Computed values

At the DFT-r2SCAN level, Fe$_{3}$Ge (space group Pm-3m) (ferromagnetic alignment) (remark: doubtful) shows a volume of 12 Å³ per atom. In the lab, Fe3Ge (P63/mmc) shows a volume of 12.21 Å³/atom (diffraction).
At the r2SCAN+D3(BJ) level, TlSeS (space group P2$_{1}$/c) shows a mean electron effective mass of 0.74 electron masses.
According to SCAN, Fe$_{2}$N (diiron nitride) (space group Pbcn) has a density of states within about 0.4 eV of the Fermi level of 0.929 states/eV per atom, a spin polarisation near the Fermi level of -28.42 % and a largest spin moment on one atom of 1.972 μB. Measurements on Fe2N (Pbcn) find an ordered moment of 0.06 μB (for Fe, average moment per Fe).
According to MACE-MPA-0 (machine-learned potential), Ga$_{5}$Ru$_{2}$Ba (space group Immm) (biaxial ε$_{∥}$ = +1%, (001) plane) has a volume of 21 Å³ per atom.
According to PBEsol+SOC, MnMg$_{2}$As$_{2}$O$_{8}$ (space group P-1) has a largest spin moment on one atom of 4.437 μB and a largest orbital moment on one atom, in size of 0.001 μB.
At the DFT-HSE06 level, RuB (ruthenium monoboride) (space group P-6m2) (uniaxially strained by +1.6% along [11-20]) shows a theoretical band gap of 0.0 eV.
At the PBEsol+DMFT level, MoCrPAs$_{3}$ (space group Cm) (in the WMoPAs$_{3}$ lattice) shows a largest lasting moment of a d shell in the paramagnet of 0.742 μB, a largest instantaneous moment of a d shell of 2.123 μB and a mass enhancement of the quasiparticles of 1.508.
According to DFT (LDA), C$_{4}$F$_{6}$ (space group R-3m) (P = 1.5 GPa) has a theoretical smallest direct gap of 5.946 eV.
At the optPBE-vdW level, FeNaRb$_{2}$Br$_{6}$ (space group Immm) (ferromagnetic alignment) shows a net magnetic moment of 0.5 μB per atom.
At the DFT-HSE06 level, ordered Si$_{0.5}$Sn$_{0.5}$ (space group P-3m1) (uniaxially strained by +2% along [11-20]) (remark: doubtful) shows a theoretical band gap of 0.7 eV.
At the DFT-r2SCAN level, Cu2Ga2SeTe3 (space group Cm) shows a density of 5.812 g/cm³, a mean distance to the nearest neighbour of 2.494 Å, a lattice constant a of 11.80 Å, a lattice constant b of 8.417 Å, a lattice constant c of 8.380 Å and a β of the conventional cell of 90.27 °.
According to DFT-r2SCAN, Cu$_{3}$AsSe$_{4}$ (space group P-43m) has a volume of 21 Å³ per atom.
At the PET-OMat-S (machine-learned potential) level, Mn$_{6}$CoFe$_{5}$ (space group Immm) shows a volume of 11 Å³ per atom.
At the rVV10 level, C$_{8}$H$_{6}$F$_{3}$NO (space group P-1) (P = 4.5 GPa) (remark: without LO-TO splitting) shows a highest zone-center phonon frequency of 3326 cm⁻¹.
At the DFT-r2SCAN level, TiGeO4 (space group Cmmm) shows a shear modulus (Hill average) of 132.8 GPa, a Young's modulus (Hill average) of 336.4 GPa, a transverse speed of sound in a polycrystal of 5.081 km/s and an elastic Debye temperature of 782.9 K.
According to MS-PBEl, TaHfK$_{2}$O$_{6}$ (space group P4/mmm) has a volume of 14 Å³ per atom.
At the TM level, Pt2CuAl (space group Cmmm) shows a density of states within about 0.2 eV of the Fermi level of 0.294 states/eV per atom, a mean Fermi velocity of 7.627 10⁵ m/s and an energy relative to the P4/mmm structure of 42.70 meV/atom.
At the DFT-r2SCAN level, Cs2CdZnF6 (space group P4/mmm) (P4/mmm order with 67% unlike pairs) shows an energy relative to the Fm-3m order of 8.594 meV/atom.
According to DFT (LDA), yavapaiite-type ZrBaP$_{2}$O$_{8}$ has a hole mass (harmonic mean over directions) of 2.391 m_e.
At the mBEEF level, Ir$_{4}$FeLa$_{2}$Si$_{3}$ (space group P-4m2) (remark: not the ground state; doubtful: it includes the strain energy of another functional's geometry) shows a formation energy of -0.9 eV per atom.
According to DFT-PBEsol, Fe5Ir (space group Cmmm) has a lattice constant a of 4.041 Å, a lattice constant b of 8.639 Å, a lattice constant c of 4.042 Å, a density of 11.10 g/cm³, a mean distance to the nearest neighbour of 2.461 Å and a shortest distance from Ir to its first shell of neighbours of 2.500 Å.
According to DFT-PBEsol, NiRu$_{2}$ (space group Cmcm) has a density of 11.60 g/cm³, a mean distance to the nearest neighbour of 2.570 Å, a lattice constant a of 3.669 Å, a lattice constant b of 11.13 Å, a lattice constant c of 3.656 Å and a mean distance from the Ru site to its 12 nearest neighbours of 2.602 Å.
According to PET-OMat-S+D3(BJ) (machine-learned potential), Ba2MgMoO6 (space group P4/mmm) (P4/mmm order with 33% unlike pairs) has a volume of 14 Å³ per atom.
At the DFT-r2SCAN level, U$_{2}$KTe$_{6}$ (space group Immm) shows a formation energy of -1.0 eV per atom.